SbTe [P6<sub>3</sub>/mmc] was studied in PBE+D2, where its calculated energy gap equals 0.00 eV.

Within B3LYP, CoZnTe2 [P-4m2] is found to have a calculated energy gap of 2.21 eV.

ordered Sn<sub>0.5</sub>Si<sub>0.5</sub>O<sub>2</sub> [P2] ((001) biaxial strain, ε = +2%) was studied in HSE03, where its calculated energy gap equals 4.29 eV.

cubic CsCdCl3 [Pm-3m] was studied in HSE06, where its calculated energy gap equals 3.13 eV. In the lab, CsCdCl3 (P63/mmc) shows an optical gap of 4.75 eV (optical absorption).

Mg<sub>3</sub>ZnSi<sub>2</sub>O<sub>8</sub> [R-3m] was studied in PBEsol+D3(BJ), where its calculated energy gap equals 3.77 eV.

Within HSE06@PBE, a nanosheet of MoO<sub>3</sub> (biaxially strained in plane by +2%) is found to have a calculated energy gap of 3.55 eV.

Within PBEsol, TiTaVSi<sub>6</sub> [P2] (uniaxially strained by +3% along [010]) is found to have a calculated energy gap of 0.00 eV.

Within BLYP, δ′-NbN (starting from the NiAs-type structure) is found to have a calculated energy gap of 0.00 eV. In experiments on NbN (Fm-3m), the band gap is 0 eV (a metal, no gap).

K<sub>2</sub>Al<sub>2</sub>SSe<sub>3</sub> [P3m1] was studied in SCAN, where its calculated energy gap equals 0.19 eV.

LaAgOS [P3m1] (+1.6% biaxial strain in the (0001) plane, other dimensions held) was studied in PBE, where its calculated energy gap equals 0.26 eV.

Na2Bi2S3Se [Imm2] (-2.4% uniaxial strain along [010]) was studied in HSE06@PBE, where its calculated energy gap equals 0.98 eV.

baddeleyite-type TiO<sub>2</sub> [P2<sub>1</sub>/c] (+1.6% biaxial strain in (001), no Poisson relaxation) was studied in PBE, where its calculated energy gap equals 2.34 eV. Measurements on unstrained TiO2 (phase not stated) find a band gap of 3.3 eV.

Ni<sub>3</sub>Ga<sub>2</sub>Sb<sub>2</sub> [C2/m] (+3% strain along [100], no Poisson relaxation) was studied in PBE, where its calculated energy gap equals 0.00 eV.

ordered ZrS<sub>0.5</sub>Se<sub>1.5</sub> [P-3m1] (ordered, space group P-3m1, 25% unlike pairs) was studied in HSE06, where its calculated energy gap equals 0.89 eV.

Within PBE+D4, a sheet of Bi4Se3Te3 (on the lattice of Bi4S3Te3) is found to have a calculated energy gap of 0.99 eV.

YSc<sub>2</sub>InN<sub>4</sub> [Pmm2] ((001) biaxial strain, ε = -2%) was studied in PBEsol, where its calculated energy gap equals 0.50 eV.